RbTl3(TeO3)2 (P63/m, No. 176) by G0W0@r2SCAN (with r2SCAN's spin-orbit coupling added) → minimum vertical band gap from one-shot GW with spin-orbit coupling 3.93 eV, calculated Eg,dir − Eg (G0W0+SOC) 0.29 eV
CuCrS2 (copper chromium disulfide) (R3m, No. 160) by DFT (r2SCAN) → volume per atom 16 Å3/atom; vs experiment: volume = 16.35 Å³/atom (300 K, diffraction)
LuVO4 (I41/a), temperature: 300 by Boltzmann equation in PET-MAD, on a structure that the potential relaxed and DFT didn't → MLIP-BTE fraction of phonon thermal conductivity arising from intermode tunneling at 300 K 7 %, four-phonon scattering fraction for heat-carrying phonons at 300 K (BTE, MLIP) 4 %, mean free path above which phonons carry half of the heat at 300 K (Boltzmann transport, machine-learned potential) 25.8 nm
Li2CaSi (Fm-3m, No. 225) by DFT (PBEsol) → D_calc 1.98 g/cc, total DOS at the Fermi energy 0.03 per eV per atom
CaAuAsO4 (Cmcm, No. 63) by DFT (r2SCAN) → E_form -1.7 eV atom⁻¹
BiRhS (P213, No. 198) by r2SCAN+D4 → largest principal effective mass of holes 0.43 m₀, VB1–VB2 splitting at the VBM 0.62 eV, p-type Fermi surface complexity factor Nv*K* 11.6
NaBiMgO4 (Imma, No. 74) by DFT (r2SCAN) → E_form -1.7 eV atom⁻¹
Cd4P5I (I-4) by hybrid DFT (HSE06) → calculated E_gap 2.0 eV
BaPd2BiSb (P4/nmm, No. 129) by DFT (r2SCAN) → D_calc 8.88 g/cc, signed distance to the hull of all other phases (positive above) -12 meV atom⁻¹, cohesive energy 3.81 eV atom⁻¹, total DOS at the Fermi energy 0.51 per eV per atom
Pb3Ti2O7 (Imm2, No. 44) by r2SCAN+rVV10 → D_calc 8.30 g/cc, signed distance to the hull of all other phases (positive above) 38 meV atom⁻¹, cohesive energy 5.60 eV atom⁻¹
Y2ScOsC4 (Immm, No. 71) by DFT (r2SCAN) → D_calc 7.27 g/cc, cohesive energy 6.77 eV atom⁻¹, total DOS at the Fermi energy 0.321 per eV per atom
LiC8 (R3m, No. 160) by r2SCAN+rVV10 → energy width ΔE of the transparent range above the lowest plasmon resonance 0.99 eV, spectral bandwidth of optical hyperbolicity 1.89 eV, metric chroma (C*) 69, CIE L* 81, color coordinate a* -16, colour coordinate b* 67
Rh6CdAs4 (P-6m2, No. 187) by DFT (r2SCAN) → flat-surface absorptance averaged over the solar spectrum 47 %, plasmonic quality factor −ε1/ε2 at 633 nm 0.00, reflectance R at λ = 633 nm 50 %, daylight transmittance at a film thickness of 10 nm 25 %, ΔR between polarizations at 633 nm 5 points, avg. imaginary dielectric constant from band-to-band transitions (800–2500 nm) 34.1
AgGaS2 (silver gallium sulfide) (C222, No. 21) by DFT (r2SCAN) → D_calc 4.67 g/cc, signed distance to the hull of all other phases (positive above) 15 meV atom⁻¹, cohesive energy 3.52 eV atom⁻¹; vs experiment: AgGaS2 (chalcopyrite, I-42d): density = 4.72 g/cm³ (X-ray)
Na3H3Se2S (P21/m) by r2SCAN+rVV10 → D_calc 2.68 g/cc, signed distance to the hull of all other phases (positive above) 3 meV atom⁻¹, cohesive energy 2.84 eV atom⁻¹
FrUTaO6 (P21, No. 4), treated as non-magnetic by DFT (r2SCAN) → volume per atom 18 Å3/atom
TcPd2 (Immm) by DFT (PBEsol) → D_calc 12.14 g/cc, total DOS at the Fermi energy 0.89 per eV per atom
PdPt3S4 (P42/m, No. 84) by r2SCAN+rVV10 → DOS effective mass of electrons mde 0.97 m₀, effective electron mass mn* in the direction of lowest mass 0.57 m₀, largest principal value of the conduction-band effective mass tensor 1.48 m₀, vertical energy gap from the conduction band edge to the next band up 1.28 eV, valence-band DOS effective mass 4.24 m₀, hole effective mass in the lightest direction 0.62 m₀
Cs2BiReO6 (P3m1, No. 156) by DFT (r2SCAN) → magnetization M 0.0 μ_B/atom
BaPt2 (P6/mmm, No. 191) by DFT (r2SCAN) → flat-surface absorptance averaged over the solar spectrum 54 %, plasmonic quality factor −ε1/ε2 at 633 nm 0.00, reflectance R at λ = 633 nm 48 %, daylight transmittance at a film thickness of 10 nm 24 %
YGaC (Cmcm, No. 63) by DFT (r2SCAN) → calculated E_gap 0.0 eV
Sc3AsO6 (I213, No. 199) by r2SCAN, of the electrons alone, at long wavelengths → optical anisotropy Δn 0.000, refractive index n 2.159
SrS4O13 (P1, No. 1) by DFT (r2SCAN) → D_calc 2.42 g/cc, signed distance to the hull of all other phases (positive above) 28 meV atom⁻¹, cohesive energy 4.38 eV atom⁻¹
NaN3 (P-6m2) by DFT (r2SCAN) → calculated E_gap 3.8 eV